Calculated properties

ZrMoCl4 (P2/m, No. 10) by rev-vdW-DF2 → formation enthalpy -1.28 eV/atom
ordered WTe0.75S1.25, 2D slab, biaxial in-plane strain ε = +1.5% by WC (remark: doubtful) → work function Φ 5.12 eV
CdSnF4 (R-3m) by GLLB-SC → conduction-band effective mass 0.61 m0
SnSi5C6 (P3m1, No. 156), -3% (0001) biaxial strain by GFN1-xTB (tight binding) → harmonic average of the effective mass of holes over crystal directions 1.273 m0
SrPbZr2O6 (I-42m, No. 121) by r2SCAN meta-GGA (remark: doubtful) → conduction-band effective mass 0.51 m0
Ga4Se3S (P3m1), -1% biaxial strain in the (0001) plane by PET-OMat-S+D3(BJ) (machine-learned potential) → E(ε) − E(0) 1.822 meV per atom, average of the two in-plane principal stresses (tension taken as positive) -1.273 GPa
beta-Ga2O3 (C2/m), +1.5% biaxial strain in the (001) plane by GFN1-xTB (tight binding) → volume per atom 11.4 Å^3/atom [observed: unstrained Ga2O3 (C2/m): volume 10.44 Å³/atom (273 K, diffraction)]
TlO4Cl (F-43m, No. 216), +1.5% (110) biaxial strain by HSE06@PBE → computed energy band gap 6.18 eV